How well do first-principles methods describe C7H6N4O4 (P-1)?

Volume
- calculated, r2SCAN+rVV10: 9.36 Å³/atom
- measured: 10.07 Å³/atom (100 K, diffraction)
- measured: 10.30 Å³/atom (295 K, diffraction)